tetragonal TaMn4Al8 in I4/mmm by DFT-PBE → V/N 13.9 Å3/atom
cubic RhCu in Pm-3m by PET-OMat-S (machine-learned potential) → V/N 13.1 Å3/atom
trigonal ordered CdS0.5Se0.5 in P3m1 by PET-OMat-S (machine-learned potential) → V/N 28.0 Å3/atom
ilmenite-type MnNiO3, uniaxial [1-100] strain of +4.5% by DFT (r2SCAN) (remark: not the ground state) → total magnetic moment per atom 1.00 Bohr magnetons per atom [experiment: unstrained MnNiO3 (R-3): saturation moment per atom 0.088 μB (298 K, room temperature, not ground state)]
rhombohedral ordered PbSe0.5Te0.5 in R-3m, at 0.5 GPa by AM05 → lowest zone-center optical phonon frequency (negative if imaginary) 49.24 cm⁻¹
rhombohedral InAlPSb in R3m by DFT (r2SCAN) → V/N 27.4 Å3/atom
trigonal InScO3 in P3m1 by DFT (LDA) → V/N 11.4 Å3/atom
HfNbCN in P-6m2 by DFT-PBEsol (remark: without LO-TO splitting) → highest Γ-point phonon frequency 655 cm⁻¹
NbW3S2Se6 in P3m1, +2.4% biaxial strain in the (0001) plane by r2SCAN+rVV10 → calculated energy band gap 0.00 eV
orthorhombic InB7P8 in Pmm2, at 3 GPa by r2SCAN+D3(BJ) → V/N 15.8 Å3/atom
tetragonal La2ZnPbO6 in P4/mmm by MACE-MPA-0+D3(BJ) (machine-learned potential) → lowest zone-center optical phonon frequency (negative if imaginary) -202.2 cm⁻¹
TaNbN2 in P-6m2 by DFT (LDA) → E_f -1.58 eV/atom
δ′-niobium nitride in P6_3/mmc, uniaxial [0001] strain of +2% by DFT-PBE (remark: without LO-TO splitting) → highest Γ-point phonon frequency 615 cm⁻¹
monoclinic FeAu2F8 in P2_1/c by PBE+U → total magnetic moment per atom 0.36 Bohr magnetons per atom
orthorhombic Fe2Pt3PdNi2 in Pmm2, uniaxial [001] strain of -2.4% by DFT-PBE → density of states within about 0.2 eV of the Fermi energy 0.860 states/eV per atom, spin polarization P close to the Fermi level -51.30 %, highest spin moment of any atom 3.154 μB
tetragonal RuRhTi2 in P4/mmm by PET-OMat-S (machine-learned potential) → B0 190 GPa
orthorhombic tantala in Cmmm, +0.5% equibiaxial strain in (100) by PET-MAD-S 1.6+D3(BJ) (machine-learned potential) → V/N 13.8 Å3/atom [experiment: unstrained Ta2O5 (Pmmm): volume 12.73 Å³/atom (diffraction)]
hexagonal Li2AgP in P6_3/mmc by revPBE → density of states within about 0.2 eV of the Fermi energy 0.060 states/eV per atom
orthorhombic SbBiO4 in Cmcm by DFT-PBEsol (remark: without LO-TO splitting) → highest Γ-point phonon frequency 849 cm⁻¹ [experiment: SbBiO4 (C2/c): highest zone-centre phonon 783 cm⁻¹ (powder, Raman)]
rhombohedral Cs2NaCoF6 in R-3m, +0.5% equibiaxial strain in (0001) by DFT-PBEsol → V/N 16.9 Å3/atom
trigonal ScB2N3 in P3m1 by DFT-PBEsol → V/N 8.2 Å3/atom
rhombohedral Al4HfZrC5 in R3m by SevenNet-0 (machine-learned potential) → V/N 12.0 Å3/atom
cubic Sr2SnZrO6 in Fm-3m by DFT (r2SCAN) → density ρ 5.789 g cm⁻³, mean nearest-neighbour distance 2.212 angstrom, lattice parameter a 8.204 angstrom, ⟨d⟩ from the Sr site to its 12 NNs 2.900 angstrom
orthorhombic Ba2OI2 in Ibam by HSE06@PBE → calculated direct band gap 4.482 eV
trigonal ordered GaP0.5As0.5 in P3m1 by DFT (r2SCAN) → elastic modulus C33 169.5 GPa, elastic modulus C44 46.71 GPa, νH 0.230, Vickers hardness (empirical model) 7.946 GPa, longitudinal wave velocity of the polycrystalline aggregate 5.622 km/s, isotropic aggregate VS 3.330 km/s
rhombohedral SbAlSe2Te in R3m, lattice parameters set to SbScSe2Te values by DFT (LDA) → calculated direct band gap 0.532 eV
Zn2As2O7 in C2/m, -2% biaxial strain in the (010) plane by DFT (r2SCAN) → lattice parameter a 6.518 angstrom, cell length b 8.696 angstrom, c-axis lattice parameter 4.711 angstrom, density ρ 5.040 g cm⁻³, mean nearest-neighbour distance 1.748 angstrom, shortest center-to-vertex distance in the O coordination polyhedron 1.683 angstrom
tetragonal diindium pentatelluride in I4/m by PET-OMAD-S (machine-learned potential) → B0 23 GPa
trirutile-type nickel tantalate, antiferromagnetic order between adjacent (001) planes by LDA (VWN) → highest spin moment of any atom 1.506 μB [experiment: NiTa2O6 (P42/mnm): ordered moment 1.6 μB (for Ni, 1.5 K, neutron powder diffraction)]
cubic trivanadium silicide in Fm-3m by DFT-PBEsol → density ρ 5.965 g cm⁻³, mean nearest-neighbour distance 2.538 angstrom, lattice parameter a 5.862 angstrom, ⟨d⟩ from the V site to its 8 NNs 2.538 angstrom [experiment: V3Si (cubic, Pm-3n): density 5.74 g/cm³]
AgBiO2 in C2/m by DFT-PBEsol → V/N 17.9 Å3/atom
Na2WO4 in Fd-3m, -1.5% uniaxial strain along [111] by DFT-PBEsol → hole eff. mass (directional harmonic avg.) 4.403 mₑ, E_strain 0.670 meV atom⁻¹, uniaxial stress (tension positive) -1.073 GPa